Mg₂Cd₃Te₅ (No. 160), under biaxial strain of -3% in the (101̄0) plane, other dimensions fixed / DFT-PBEsol / lowest optical phonon at the zone centre (negative if imaginary): 17.53 cm⁻¹
ScGaCO (No. 166) / DFT-HSE06 / theoretical smallest direct gap: 2.269 eV
In₄GaAsSb₄ (No. 160) / DFT-r2SCAN / lattice constant a: 4.515 Å / lattice constant c: 55.39 Å / density: 5.558 g/cm³ / mean distance to the nearest neighbour: 2.726 Å
Nb₄GePN₂ (No. 187) / r²SCAN+rVV10 / theoretical band gap: 0.00 eV
NaIn₃P₂Te₂ (No. 115) / GAM / lowest optical phonon at the zone centre (negative if imaginary): 25.28 cm⁻¹
VRuCuAu (No. 47) / PET-OMat-S (machine-learned potential) / volume: 14.1 Å³ per atom
alpha-germanium monotelluride (No. 160), +2.25% [0001]/[11̄00] shear strain / SCAN / theoretical smallest direct gap: 0.515 eV
BiInO3 (Pnma) / HSE12 / volume: 13.6 Å³ per atom [experiment: volume = 13.99 Å³/atom (diffraction)]
LiSb₃O₄Br₂ (No. 38) / r²SCAN+D4 / mean electron effective mass: 0.57 electron masses
CuPd₂In₃ (No. 123) / DFT-PBEsol / bulk modulus: 122 GPa
γ-TiAl (P4/mmm), +2.4% shear strain between [001] and [110] / DFT-PBEsol / theoretical band gap: 0.00 eV [experiment: unstrained TiAl (phase not stated): band gap = 0 eV (metallic, no gap)]
Nb₅Mo₃ (No. 123), at p = 6 GPa / r²SCAN+SOC / volume: 16.5 Å³ per atom